Simulation summary

According to DFT (r2SCAN), a (100) slab of orthorhombic O3TiY has a VBM depth below vacuum of 3.2 eV.
According to DFT (r2SCAN), the neutral V_{O} defect in B2FeO4 (space group P2_1/c) has a change in total cell magnetization due to one vacancy of 0.00 Bohr magnetons.
According to DFT (r2SCAN), a (210) slab of orthorhombic barium carbonate (space group Pnma) has an E_surf of 0.5 J m⁻².
According to r2SCAN+rVV10, S2Se2TaTl3 (space group Fmm2) has a net spin moment of 0.0 μ_B/atom.
At the r2SCAN+rVV10 level, the (001) surface of NbZn2Ga (space group P4/mmm) shows an E_surf of 2.0 J m⁻².
At the DFT-PBEsol level, a (100) slab of Ge4Sc5 (space group Pnma) shows a workfunction of 3.6 eV.
According to DFT (r2SCAN), a (101) slab of S4SeZn5 (space group I-4m2) has an E_surf of 0.6 J m⁻².
At the r2SCAN, harmonic level, LaVO4 (space group I41/a) shows a lowest optical phonon frequency ω_opt(Γ) in r2SCAN (< 0 if imaginary) of 106 cm⁻¹, a highest zone-centre mode frequency from r²SCAN, neglecting LO–TO splitting of 851 cm⁻¹, an ω_min at cell-doubling q-points (r2SCAN, negative if imaginary) of 69 cm⁻¹, a largest imaginary phonon frequency (r2SCAN, given as negative, 0 if none) of 0 cm⁻¹, a highest r2SCAN phonon frequency of 913 cm⁻¹ and a first moment of the normalized r2SCAN phonon density of states of 365 cm⁻¹. Experiment gives LaVO4 (monazite, P21/c) a highest zone-centre phonon of 881 cm⁻¹ (infrared).
According to r2SCAN+U, AsBa7O48W16 (space group P1) has a G of 30 GPa and a Young's modulus (Y) of 79 GPa.
According to DFT (r2SCAN), Ga5Sc2Zn (space group P4/mmm) has a mean atomic volume of 17 Å^3/atom.
According to DFT (r2SCAN), Sc6S5 (space group C2/m) has a net spin moment of 0.0 μ_B/atom.
At the DFT (r2SCAN) level, a (111) slab of CV3Zr3 (space group Fd-3m) (remark: on the Zr side of (111), next to V and Zr) shows an adsorption energy ΔE_ads of H2 dissociated into neighboring fragments, calculated with r2SCAN of -2.20 eV.